Calculated properties

* GaFe(110) surface [#221], 8.1 Å thick film: DFT (LDA) net spin moment 1.02 μ_B/atom
* CrCoCl6, nanosheet: DFT-PBEsol net spin moment 0.38 μ_B/atom
* CrTe, (10-10)-oriented film, about 10 Å thick, with selenium in place of the outermost tellurium: DFT-PBEsol net spin moment 1.89 μ_B/atom
* FeB [Cmcm], (001) surface, 8.9 Å film: DFT-PBE net spin moment 0.67 μ_B/atom
* CrBr3 [R-3], sheet, 1 layer: SCAN net spin moment 0.75 μ_B/atom
* Co3Ti3SiGe2 [#174]: LDA (VWN) net spin moment 0.00 μ_B/atom
* VNbTa2TeSe7, nanosheet: RPBE net spin moment 0.19 μ_B/atom
* VTeSe [#156]: DFT (LDA) net spin moment 0.00 μ_B/atom
* hexagonal FeTe [P63/mmc], (10-10) surface, 14.3 Å film: DFT (LDA) net spin moment 1.07 μ_B/atom
* Fe2PtNi9 [P-3m1]: DFT-PBE net spin moment 0.96 μ_B/atom
* BaCuF4 [Cmc21], (010) surface, 14.3 Å film: DFT-PBEsol net spin moment 0.17 μ_B/atom
* VTiTa2O8 [#8]: DFT (LDA) net spin moment 0.20 μ_B/atom
* L10 FeNi(110) surface, 3.5 Å thick film: DFT (LDA) net spin moment 1.78 μ_B/atom
* VHf3O8 [#8]: DFT-PBE net spin moment 0.08 μ_B/atom
* CuCo [#187]: optB86b-vdW net spin moment 0.71 μ_B/atom
* Co2CaAs2(101) surface [#139], 7.5 Å thick film: DFT (LDA) net spin moment 0.00 μ_B/atom
* Fe3Mn2 [#69]: optB88-vdW net spin moment 1.59 μ_B/atom
* Ni3Pd(110) surface [#47], 6.2 Å thick film: WC net spin moment 0.64 μ_B/atom
* VSnS4 [C2/m], sheet, 1 layer: DFT-PBEsol net spin moment 0.12 μ_B/atom
* awaruite (FeNi3): PW91 net spin moment 1.17 μ_B/atom; vs expt.: saturation moment per atom = 1.183 μB (magnetic induction)
* PdNi2 [C2/c], (001) surface, 10.5 Å film: vdW-DF net spin moment 0.58 μ_B/atom
* FeB-type MnB [#62]: vdW-DF-C09 net spin moment 0.83 μ_B/atom; vs expt.: saturation moment per atom = 0.96 μB (extrapolated to 0 K)
* FeCoNi2 [Pmmm], (110) surface, 6.0 Å film: DFT-PBE net spin moment 1.43 μ_B/atom
* Ni2CdO4 [#227]: DFT (LDA) net spin moment 0.25 μ_B/atom